Simulation summary

With LDA, we obtain for Mg2Cd2SSe3 (P3m1) ((11-20)-plane biaxial strain: -1%) a volume of 26 Å^3/atom.

Calculations on Ca2AlAsO6 (Fm-3m) with PBEsol yield a volume of 10 Å^3/atom.

With HSE06, we obtain for Ta4Cr3 (P6/mmm) a volume of 15 Å^3/atom.

Calculations on Al2Ga2SbAs3 (Pmm2) with r²SCAN-L yield a volume of 24 Å^3/atom.

With CAM-B3LYP, we obtain for GePb2Te3 (P-3m1) (2 GPa) a volume of 32 Å^3/atom.

With BEEF-vdW, we obtain for Cu3Sn (P63/mmc) a volume of 15 Å^3/atom. As measured, Cu3Sn (Cmcm) has a volume of 14.29 Å³/atom (293 K, diffraction).

With rVV10, we obtain for Ti2Hg (I4/mmm) a volume of 19 Å^3/atom.

With r2SCAN, we obtain for ordered W0.5Mo0.5Pt (I4/mmm) a volume of 15 Å^3/atom.

With mBEEF, we obtain for BaPdGaSi2 (I4mm) a volume of 20 Å^3/atom.

With MACE-MPA-0 (machine-learned potential), we obtain for silver lanthanum double molybdate (I-4) (10 GPa) a volume of 13 Å^3/atom.

With r2SCAN, we obtain for TiRh5 (Cmmm) (+2% [001] uniaxial strain) a volume of 14 Å^3/atom.

With BLYP, we obtain for BaSr2Ga (P4/mmm) a volume of 46 Å^3/atom.

With rMS-RPBEl, we obtain for LuTi2Ga4 (I4/mmm) (+1.2% [001] uniaxial strain) a volume of 17 Å^3/atom.

With r2SCAN, we obtain for Mn3Co4Sn (I4/mmm) a volume of 12 Å^3/atom.

Calculations on Na3TeH (Pm-3m) with WC yield a volume of 21 Å^3/atom.

Calculations on Na2LiMoF6 (Fm-3m) with HISS yield a volume of 13 Å^3/atom.